Calculated properties

* Pt2Al3 (P-3m1): PBEsol volume per atom 16 A^3/atom
* Al₂BiLuO₆ (Fm3̄m, No. 225), at 3 GPa: MACE-MPA-0 (machine-learned potential) volume per atom 10 A^3/atom
* Na₆CS (Pmmm, No. 47): PET-OMAD-S (machine-learned potential) volume per atom 26 A^3/atom
* Li2TiSiO5 (P4/nmm), +0.75% biaxial strain in the (001) plane: r2SCAN volume per atom 10 A^3/atom
* SnSi9 (I-4m2), +0.5% uniaxial strain along [001]: PET-MAD-S 1.6 (machine-learned potential) volume per atom 21 A^3/atom
* In₂PBr (Ima2, No. 46): PBEsol volume per atom 27 A^3/atom
* cubic sodium selenoantimonate (I4̄3m, No. 217), -1.2% biaxial strain in the (001) plane: PBEsol volume per atom 26 A^3/atom [experiment: unstrained Na3SbSe4 (I-43m): volume 26.38 Å³/atom (diffraction)]
* TiHfSi₂O₈ (I4̄m2, No. 119): SevenNet-0 (machine-learned potential) volume per atom 11 A^3/atom